With r2SCAN+rVV10, we obtain for Ca₄As₂S [I4̄2d] a shear modulus of 31 GPa and a Young's modulus of 78 GPa.
Calculations on M′-neodymium tantalate with HSE06 hybrid DFT (remark: 4f levels left out) yield a computed band gap of 5.59 eV.
Calculations on Cr3Rh7 [C2/m] with r2SCAN meta-GGA yield a volume of 13.6 Å³/atom.
Calculations on SmMnSbO [P4/nmm] with r2SCAN meta-GGA (remark: 4f moments left out) yield a largest atomic moment of 4.02 μB, a magnetisation of 0.00 T and a lead of parallel spins over the best other order of -346 meV per magnetic atom.
Calculations on AgMg2GaTe4 [Pmn21] with r2SCAN+rVV10 yield a net magnetic moment of 0.00 μB/atom.
Calculations on iridium ditelluride (IrTe₂) [P3̄m1] with r2SCAN meta-GGA yield a spin polarisation of the current, negative for the minority spin of 0.00 %, a lowest plasma frequency of any direction of 4.04 eV, a highest plasma frequency of any direction of 5.49 eV, a resistivity times mean free path of 13.2 10⁻¹⁶ Ω m², a resistivity times mean free path, along the best axis of 11.3 10⁻¹⁶ Ω m² and a resistivity times mean free path, along the worst axis of 20.1 10⁻¹⁶ Ω m².
With r2SCAN meta-GGA, we obtain for MgHf5N6 [C2/m] a least plasma energy over polarisations of 5.06 eV, a ratio of the second-greatest to the greatest of the three principal plasma energies of 0.90, a share of sunlight that a flat surface absorbs of 26 %, a transmittance of daylight through a film 200 nm thick of 0.00 %, a plasmonic quality −ε1/ε2 at 555 nm of 2.58 and a reflectance at 555 nm of 80 %.
With r2SCAN meta-GGA, we obtain for the (111) surface of ThAl2 [Fd-3m] a surface energy of 1.17 J/m2.
With r2SCAN meta-GGA, we obtain for Zn2InCr3S8 [R-3m] a bulk modulus of 89 GPa.
Calculations on MgSn₂O₅ [Cmcm] with Boltzmann equation in r2SCAN yield a share of the lattice thermal conductivity that is tunnelling between modes at 300 K by the Boltzmann equation in r2SCAN of 3.15 %, a ratio of the best direction's lattice thermal conductivity to the worst's at 300 K by the Boltzmann equation in r2SCAN of 1.17, a lattice thermal conductivity in its worst direction at 300 K by the Boltzmann equation in r2SCAN of 10.02 W/(m K), a mean width of the phonons, as a share of their frequency, in r2SCAN at 300 K of 2.3 % and a mean lattice thermal conductivity in r2SCAN at 300 K of 11.07 W/(m K).
Calculations on BaCu₃Ge₂ [C2/m] with r2SCAN meta-GGA yield a formation energy of -0.27 eV/atom.
Calculations on geikielite (MgTiO3) [R-3] with r2SCAN meta-GGA yield a lattice thermal conductivity along a at 300 K by the Boltzmann equation in r2SCAN of 12.27 W/(m K), a lattice thermal conductivity along b at 300 K by the Boltzmann equation in r2SCAN of 12.27 W/(m K), a lattice thermal conductivity along c at 300 K by the Boltzmann equation in r2SCAN of 11.33 W/(m K), a free path beyond which half of the heat is carried at 300 K by the Boltzmann equation in r2SCAN of 47.4 nm, a mean lattice thermal conductivity with one isotope of each element at 300 K by the Boltzmann equation in r2SCAN of 12.09 W/(m K) and a share of the heat-carrying phonons' scattering that is by four-phonon collisions at 300 K by the Boltzmann equation in r2SCAN of 4.0 %. Measurements on it find a thermal conductivity of 7.53 W/(m K) (commercial dielectric ceramic grade).
With r2SCAN meta-GGA, we obtain for Ti3GeN2 [P63/mmc] a shear modulus of 125 GPa and a Young's modulus of 312 GPa.
Calculations on Ba₂YInTe₅ [Cmc2₁] with perturbation theory (r2SCAN) yield an electronic permittivity, as AMSET was given it of 7.3.
Calculations on the (100) surface of ThCr2Si2C [P4/mmm] with GGA-PBEsol yield a surface energy of 2.26 J/m2.
With r2SCAN+U, we obtain for the (001) surface of Li4Ni3Ti5O16 [P2/m] a surface energy of 1.02 J/m2.
Calculations on Ba₃BP₃O₁₂ [Ibca] (gap: HSE06, wavelength: 589, thickness: 500) with r2SCAN with independent particles and HSE06's gap yield a spread of the onset of absorption between polarisations of 0.46 eV, an absorption coefficient at 589 nm of 0.00 per μm, a limiting solar efficiency of a film 500 nm thick of 0.0 %, an electronic permittivity by independent particles of 2.65 and a Abbe number of 74.4.
With r2SCAN meta-GGA, we obtain for a (011̄2) slab of lithium hexafluoroferrate (Li₃FeF₆) [R3̄] a surface energy of 0.42 J/m2.
Calculations on Ga₄GeSb₂Te [I4̄2m] (temperature: 300, grain: 1) with Boltzmann equation in the hybrid HSE06 yield a mean lattice thermal conductivity at 300 K by the Boltzmann equation in HSE06 of 12.97 W/(m K), a lattice thermal conductivity in its worst direction at 300 K by the Boltzmann equation in HSE06 of 12.00 W/(m K), a ratio of the best direction's lattice thermal conductivity to the worst's at 300 K by the Boltzmann equation in HSE06 of 1.12, a mean width of the phonons, as a share of their frequency, at 300 K by the Boltzmann equation in HSE06 of 0.73 %, a share of the lattice thermal conductivity that is tunnelling between modes at 300 K by the Boltzmann equation in HSE06 of 0.70 % and a mean lattice thermal conductivity in grains of 1 nm at 300 K by the Boltzmann equation in HSE06 of 0.461 W/(m K).
With an independent-particle absorption spectrum (r2SCAN, shifted to HSE06's gap), we obtain for MnSn2O6 [Pbcn] a limiting solar efficiency of a film 50 nm thick of 0.9 % and a computed height of the onset of absorption above the band gap of 0.09 eV.
Calculations on V₃GaC [Cmcm] with r2SCAN with the coupling to phonons yield a Sommerfeld coefficient γ in r2SCAN, with any correction for spin-orbit coupling of 9.48 mJ/(mol K²).
With r2SCAN meta-GGA, we obtain for Hf₃C₂O [Immm] (remark: with spin-orbit coupling) an energy above competing phases of 51 meV/atom.
With r2SCAN+rVV10, we obtain for YSb3S6 [P21/m] a volume of 23.6 Å³/atom.
Calculations on LiNbO3-type magnesium metagermanate with r2SCAN meta-GGA yield a computed band gap of 3.58 eV. When MgGeO3 (Pbca) is measured, the optical gap is 5.68 eV (polycrystal, 295 K, diffuse reflectance).